PBEsol run on Ba₂SbTaO₆ [P4/mmm, no. 123] finished: bulk modulus B0 = 130 GPa
SevenNet-l3i5 (machine-learned potential) run on ordered Mo₀.₅W₀.₅O₂ [Pc, no. 7] (remark: doubtful: it relaxed to a cell whose proportions differ from the given one's by over 8%) finished: bulk modulus B0 = 214 GPa
PBEsol run on Ge₃Si₁₁ [R3m, no. 160] finished: bulk modulus B0 = 85 GPa
MACE-MPA-0 (machine-learned potential) run on PdCo₂IrSi₄ [Pm, no. 6] finished: bulk modulus B0 = 174 GPa
optB86b-vdW run on SnCa₃O [Pm3̄m, no. 221], lattice fixed to that of Sr₃SnO finished: bulk modulus B0 = 22 GPa
LDA run on wurtzite GaAs finished: bulk modulus B0 = 75 GPa [expt.: GaAs (cubic, F-43m): bulk modulus = 75 GPa]
PET-MAD-S 1.6 (machine-learned potential) run on Pb3CGe2 [Cm] finished: bulk modulus B0 = 52 GPa
PET-OMat-S (machine-learned potential) run on Sn2CSi5 [Pm] finished: bulk modulus B0 = 79 GPa
PBEsol run on B2NP [R3m] finished: bulk modulus B0 = 217 GPa
CHGNet 0.3.0 (machine-learned potential) run on CdTe finished: bulk modulus B0 = 27 GPa [expt.: bulk modulus = 42.4 GPa]
PBEsol run on ordered Sn₀.₂₅Si₀.₂₅Ge₀.₅ [P4̄m2, no. 115] finished: bulk modulus B0 = 64 GPa
SevenNet-0 (machine-learned potential) run on BiTi₄NaO₈ [R3m, no. 160] finished: bulk modulus B0 = 122 GPa
PBE run on Cu finished: bulk modulus B0 = 139 GPa [expt.: bulk modulus = 137.8 GPa]
PBE+D3(BJ) run on KPb2PCl2 [P-6m2] finished: bulk modulus B0 = 34 GPa
rev-vdW-DF2 run on Nb finished: bulk modulus B0 = 174 GPa [expt.: bulk modulus = 171 GPa (isothermal, K' fixed at ultrasonic value, high-pressure X-ray diffraction)]
MACE-MPA-0 (machine-learned potential) run on AuIn₂Sb₃ [P3̄m1, no. 164] finished: bulk modulus B0 = 43 GPa
PET-OMat-S (machine-learned potential) run on Co4InTl [P-6m2] finished: bulk modulus B0 = 126 GPa
PET-OMAD-S (machine-learned potential) run on ordered Hf₀.₂₅Zr₀.₇₅Si₂ [Amm2, no. 38] finished: bulk modulus B0 = 128 GPa
optB88-vdW run on rock-salt SnSe [Fm3̄m, no. 225] finished: bulk modulus B0 = 48 GPa [expt.: SnSe (alpha-SnSe, GeS type, orthorhombic Pnma): bulk modulus = 31.1 GPa (synchrotron powder XRD in DAC)]
PET-OMat-S (machine-learned potential) run on Ni₄Pt₂RuMn [Pmm2, no. 25] finished: bulk modulus B0 = 177 GPa
MACE-MPA-0 (machine-learned potential) run on ScGa2AlO6 [Cm] finished: bulk modulus B0 = 153 GPa
PET-OMAD-S (machine-learned potential) run on Hf4Mo2CN5 [P-3m1] finished: bulk modulus B0 = 272 GPa
SevenNet-0 (machine-learned potential) run on ZnMgNF [P6̄m2, no. 187] finished: bulk modulus B0 = 114 GPa
SevenNet-l3i5 (machine-learned potential) run on SnHfZn₄O₈ [P2/m, no. 10] finished: bulk modulus B0 = 149 GPa
LDA run on cubic diamond (C) finished: bulk modulus B0 = 466 GPa [expt.: bulk modulus = 443 GPa (diamond)]
PBEsol run on SnCs₄S₄ [P4̄3m, no. 215] finished: bulk modulus B0 = 15 GPa
LDA run on CuAu-ordered InCuSe₂, at 2 GPa finished: bulk modulus B0 = 78 GPa [expt.: InCuSe2 (chalcopyrite, I-42d) at ambient pressure: bulk modulus = 53.6 GPa]
MACE-MPA-0 (machine-learned potential) run on Sn₂CoFe [P6/mmm, no. 191] finished: bulk modulus B0 = 122 GPa
MACE-MPA-0 (machine-learned potential) run on MgSiAs₂ [Pna2₁, no. 33] finished: bulk modulus B0 = 66 GPa
PET-OMat-S (machine-learned potential) run on ordered Al₂.₅In₁.₅PNSb₂ [Cm, no. 8] finished: bulk modulus B0 = 62 GPa
PBEsol run on GaTlPAs [Pmm2, no. 25] finished: bulk modulus B0 = 62 GPa
PET-OMAD-S (machine-learned potential) run on W₂NbCN₂ [P6̄m2, no. 187] finished: bulk modulus B0 = 347 GPa